DFT results

Within r2SCAN+rVV10, LaPtBiO6 (P312, trigonal) is found to have an electron effective mass of 0.92 m₀.

RbAgC2 (P4/mmm, tetragonal) was studied in r2SCAN+D3(BJ) (remark: without LO-TO splitting), where its highest Γ-point phonon frequency equals 2017 cm^-1. When it is measured, the highest zone-centre phonon is 1961 cm⁻¹ (powder, Raman).

TlIn2H3F6 (C2/m, monoclinic) was studied in PBEsol, where its ΔHf equals -1.64 eV/atom.

Within PBEsol, Pr2AlNiO6 (R-3) is found to have a ΔHf of -2.77 eV/atom.

Within MACE-MPA-0 (machine-learned potential), La2AgSi (Fm-3m) is found to have a minimum optical phonon frequency ω_min at the Γ point (imaginary modes negative) of 63.89 cm^-1.

IrSn2 (Fm-3m) was studied in PBEsol, where its density of states within about 0.2 eV of the Fermi energy equals 0.433 states/eV per atom and its avg. Fermi velocity vF equals 7.653 10⁵ m/s.

Within PBEsol, YVSe4 (I4_1/a, tetragonal) (remark: doubtful: the cell is unstable against strain in DFT) is found to have an elastic stiffness c11 of 94.71 GPa, an elastic stiffness c12 of 55.87 GPa, an elastic stiffness c13 of 50.72 GPa, an elastic stiffness c33 of 83.49 GPa and an elastic stiffness c44 of 11.33 GPa.

SrNiRuGe2 (I-4m2) was studied in MACE-MPA-0 (machine-learned potential), where its bulk modulus K equals 68 GPa.

Al2WO6 (P-31m, trigonal) ((0001) in-plane biaxial strain of -2.4%) was studied in PBEsol, where its strain energy equals 16.54 meV per atom and its average in-plane stress (σxx + σyy)/2 (tensile > 0) equals -12.16 GPa.

Within rVV10, CH2P4 (P1, triclinic) is found to have a bulk modulus K of 10 GPa.

CaMgVI6 (P312, trigonal) (+2% (0001) biaxial strain, out-of-plane dimension fixed) was studied in HSE06+D3, where its computed band-gap energy equals 3.97 eV.

Within r2SCANh, GaNbO4 (F-43m, cubic) (lattice fixed to that of AlNbO4) is found to have a computed minimum direct energy gap of 6.525 eV.

Mg3ZrTi2N6 (C2/m, monoclinic) was studied in r2SCAN-L, where its mean atomic volume equals 10.3 Å3/atom.

Within HSEsol, ScPt2Zn3 (Cmmm, orthorhombic) is found to have a density of states within about 0.4 eV of the Fermi energy of 0.418 states/eV per atom.

Within PBEsol, Nb2TiSiC4 (P3m1, trigonal) is found to have a density of states within about 0.2 eV of the Fermi energy of 0.420 states/eV per atom, a GH of 48.91 GPa, an aggregate Young's modulus Y (VRH) of 135.1 GPa, an elastic stiffness c11 of 287.5 GPa, an elastic stiffness c12 of 139.6 GPa and an elastic stiffness c13 of 173.7 GPa.

Within HSE06, Ta3Cr2 (I4/mmm, tetragonal) is found to have a minimum optical phonon frequency ω_min at the Γ point (imaginary modes negative) of -68.04 cm^-1.

LaGaTeSe (Pmc2_1, orthorhombic) was studied in HISS, where its bulk modulus K equals 60 GPa.

BaPb3S4 (Cmmm, orthorhombic) was studied in PBEsol, where its θD from the mean sound velocity equals 226.1 K.

F (Fmmm, orthorhombic) (under 3 GPa) was studied in rVV10 (remark: doubtful: two programs disagree under rVV10), where its mean atomic volume equals 11.9 Å3/atom.

Within HSE06, PbGe2S2Se (Cmc2_1, orthorhombic) is found to have a ΔHf of -0.30 eV/atom.

Pb4SSe2Te (P2/m) (+1.6% biaxial strain in the (001) plane) was studied in r2SCAN, where its mean atomic volume equals 30.6 Å3/atom.

Within rVV10, K3Ga3S3Te2Se (P31m, trigonal) (lattice fixed to that of Tl3Ga3S3Te2Se) (remark: doubtful: a control may not isolate what it is meant to, or may not be quite as described) is found to have a minimum optical phonon frequency ω_min at the Γ point (imaginary modes negative) of 18.04 cm^-1.

Li2BaAsP (I4mm, tetragonal) was studied in PET-OMat-S (machine-learned potential), where its elastic stiffness c44 equals 28.67 GPa, its νH equals 0.212, its longitudinal acoustic velocity (polycrystalline average) equals 4.687 km s⁻¹, its transverse acoustic velocity vT in polycrystalline form equals 2.834 km s⁻¹ and its θD from the mean sound velocity equals 335.5 K.

SrAu2AgAl2 (C2/m, monoclinic) was studied in r2SCAN+SOC, where its density of states within about 0.4 eV of the Fermi energy equals 0.337 states/eV per atom.

In2Ga2N3As (Pmm2) (on the lattice of In2Al2N3As) was studied in HSE06, where its density of states within about 0.2 eV of the Fermi energy equals 0.082 states/eV per atom.

Within PBEsol, CsRb2TaSe4 (I-42m, tetragonal) is found to have a minimum optical phonon frequency ω_min at the Γ point (imaginary modes negative) of 32.34 cm^-1, a mean clamped-ion dielectric constant of 4.119, a n_avg (long-wavelength limit, mean over directions) of 2.030 and a Δn (ne − no) of 0.033.

Within EAM (force field), Pd2PtAg (P4/mmm, tetragonal) is found to have an elastic stiffness c44 of 63.30 GPa, a νH of 0.360, a longitudinal acoustic velocity (polycrystalline average) of 4.051 km s⁻¹, a transverse acoustic velocity vT in polycrystalline form of 1.893 km s⁻¹ and a θD from the mean sound velocity of 256.1 K.

WGa3 (Pmm2, orthorhombic) was studied in MACE-MPA-0 (machine-learned potential) (remark: without LO-TO splitting), where its highest Γ-point phonon frequency equals 189 cm^-1.

TiMoGe2Si2 (F222, orthorhombic) was studied in r2SCAN, where its density of states within about 0.4 eV of the Fermi energy equals 0.351 states/eV per atom and its highest phonon frequency at q = 0 for the cell used in the calculation equals 396.9 cm^-1.

Within SOGGA, Nb2N (R-3m, rhombohedral) is found to have a basal-plane resistivity scaling figure of merit (ρ0λ) of 8.986 10⁻¹⁶ Ω m² and a c-axis resistivity–mean free path product of 7.994 10⁻¹⁶ Ω m².

Within HSE06, K2NaN9 (C2/m) (remark: doubtful: it includes the strain energy of another functional's geometry) is found to have a mixing energy relative to KN3 and NaN3 in the R-3m structure of 6.280 meV per atom.

Within PBEsol, ScZrGe2As2 (P4mm, tetragonal) is found to have a mean atomic volume of 18.5 Å3/atom.